When MoBa3OSe4 (#2) is calculated with r2SCAN meta-GGA, the density is 5.02 g/cm³, the energy above competing phases is 88 meV/atom and the cohesive energy is 4.73 eV/atom. We ran GLLB-SC on Bi2Mg10Te7 (Imm2) and found that its computed excess of the least direct gap over the band gap in GLLB-SC is 0.01 eV. We ran r2SCAN meta-GGA on IrSr2SiSe6 (#2) and found that its formation energy is -1.18 eV per atom. When the (130) face of Pt3Ge2 (platinum germanide) (#63) is calculated with r2SCAN meta-GGA, the work function is 5.00 eV. We ran r2SCAN+U on MgW3O8 (magnesium tungsten oxide) (#12) and found that its density is 8.58 g/cm³ and its energy above competing phases is 24 meV/atom. We ran r2SCAN+U on BaU2O6 (Pnma) and found that its formation energy is -3.53 eV per atom. When ScFe4Si2 (scandium iron silicide) (#58) is calculated with r2SCAN meta-GGA, the largest atomic moment is 2.43 μB, the magnetisation is 0.00 T, the size of the spin polarisation at Fermi level is 0.00 % and the lead of parallel spins over the best other order is -7 meV per magnetic atom. We ran r2SCAN meta-GGA on Ca2TiReO6 (calcium titanium rhenium oxide) (#14) and found that its largest atomic moment is 1.17 μB. We ran r2SCAN+rVV10 on Tl2Hg3Cd5Te9 (thallium mercury cadmium telluride) (#8) and found that its formation energy is -0.36 eV per atom. We ran r2SCAN meta-GGA on Pt3IrCoFeMo2 (#99) (remark: the magnetic order is undecided) and found that its magnetic moment is 0.00 μB per atom. When Mn2W2O9 (C2/c) is calculated with r2SCAN meta-GGA, the magnetic moment is 0.00 μB per atom. When SrYO2 (strontium yttrium oxide) (#2) is calculated with r2SCAN meta-GGA, the computed band gap is 0.00 eV. We ran r2SCAN meta-GGA on Mn7Se8 (manganese selenide) (#12) and found that its volume is 20.2 Å³ per atom. When NbTiLaBaO6 (#43) (double counting: following, bands: pbesol, kelvin: 600) is calculated with PBEsol+DMFT at 600 K, the magnetic ions' share of the states at the poorer edge of the gap by DMFT, taken as 0 if there is no gap or a wide band sets it is 0.00 %. When LiTi2VN4 (I-4m2) is calculated with r2SCAN meta-GGA, the computed band gap is 0.00 eV. We ran r2SCAN+U on HfVO3 (hafnium vanadium oxide) (#62) and found that its computed band gap is 1.67 eV. We ran r2SCAN meta-GGA on Li4CoFeS4 (lithium cobalt iron sulfide) (#23) and found that its density is 2.77 g/cm³ and its cohesive energy is 3.79 eV/atom. We ran r2SCAN meta-GGA on the Ti-Nb-Tc compound Ti2NbTc (#225) and found that its formation energy is -0.15 eV per atom. We ran r2SCAN+rVV10 on Fe2SeS2 (#14) and found that its computed least direct gap is 0.19 eV. When TaVGe2 (tantalum vanadium germanide) (#12) is calculated with r2SCAN meta-GGA, the magnetic moment is 0.00 μB per atom. We ran r2SCAN meta-GGA on tetragonal GaFeMn2 and found that its volume is 12.9 Å³ per atom. In the lab, Ca2SiO4 (P21/c) shows a bulk modulus of 103 GPa (powder). When K2NiF4-type C2S is calculated with r2SCAN meta-GGA, the bulk modulus is 172 GPa. We ran r2SCAN meta-GGA on GdFe3Si2 (P6/mmm) and found that its largest atomic moment is 7.09 μB, its magnetisation is 0.00 T, its size of the spin polarisation at Fermi level is 0.00 % and its lead of parallel spins over the best other order is -114 meV per magnetic atom. We ran r2SCAN+rVV10 on PtGa2SiS6 (Pmn21) and found that its density is 4.21 g/cm³, its energy above competing phases is 51 meV/atom and its cohesive energy is 4.23 eV/atom. We ran r2SCAN+rVV10 on Hf2NiGeTe5 (#164) and found that its largest atomic moment is 0.35 μB, its magnetisation is 0.01 T, its size of the spin polarisation at Fermi level is 9 % and its lead of parallel spins over the best other order is 7 meV per magnetic atom. We ran r2SCAN meta-GGA on the (010) surface of YVO4 (Cmc21) and found that its ionization energy is 8.54 eV. When Sr4Ni2O7 (strontium nickel oxide) (#14) is calculated with r2SCAN+U (remark: the magnetic order is undecided), the largest atomic moment is 1.05 μB, the magnetisation is 0.13 T and the lead of parallel spins over the best other order is 0.0 meV per magnetic atom. We ran r2SCAN meta-GGA on Zn2Ag2SiO5 (#14) and found that its formation energy is -1.56 eV per atom. We ran r2SCAN+U on VAs2O6 (#1) and found that its density is 5.38 g/cm³ and its energy above competing phases is 109 meV/atom. When Ac3MgAgAs4 (R3m) is calculated with r2SCAN+rVV10, the shear modulus is 36 GPa and the Young's modulus is 92 GPa. We ran r2SCAN meta-GGA on SrTiInSi2 (strontium titanium indium silicide) (#131) and found that its density is 4.79 g/cm³, its energy above competing phases is 252 meV/atom, its cohesive energy is 4.02 eV/atom and its states at Fermi level is 0.63 per eV per atom. We ran r2SCAN+U on LiCrB2O6H (#2) and found that its bulk modulus is 131 GPa.